Calculated properties

| compound | symmetry | case | method | remark | result | measured |
|---|---|---|---|---|---|---|
| LiGdOS | P4/nmm | Zn substituting for Li, under -0.5% of biaxial strain in the (001) plane (on the ordered crystal's own axes), 25% Zn | GGA-PBE | - | unit-cell edge length a 3.860 Å; lattice parameter c 8.805 Å; mean distance between the dopant and its 8 nearest neighbours 2.584 Å; relative change in mean atomic volume 1.750 % | - |
| orthorhombic Pt$_3$Si$_2$ | Cmcm | - | PW91 | - | electronic DOS in a window of about ±0.4 eV centered on the Fermi energy 0.323 states/eV per atom | - |
| monoclinic Cu$_6$AsPS$_8$ | Pm | - | r²SCAN | doubtful: it includes the strain energy of another functional's geometry | E$_{mix}$ (ref. Cu$_3$PS$_4$ and Cu$_3$AsS$_4$, both Pmn21) 1.741 meV per atom | - |
| fluorite-type SrCl$_2$ | - | - | DFT-LDA | - | average volume per atom 26 Å³ per atom | volume 28.23 Å³/atom (diffraction) |
| LiHg3 | P63/mmc | (0001) surface, 7.1 Å film | optB86b-vdW | - | WF 4.2 eV | - |
| 4H-SnSe2 | P63mc | sheet, 5 layers | r²SCAN+D3(BJ) | doubtful | ionisation energy 6.1 eV | - |
| trigonal TaZrCN | P3m1 | - | GGA-PBEsol | - | electronic DOS in a window of about ±0.4 eV centered on the Fermi energy 0.611 states/eV per atom | - |
| hcp Y | P63/mmc | (10-10) surface, 6.2 Å film | GGA-PBE | - | electronic DOS in a window of about ±0.2 eV centered on the Fermi energy 1.499 states/eV per atom | - |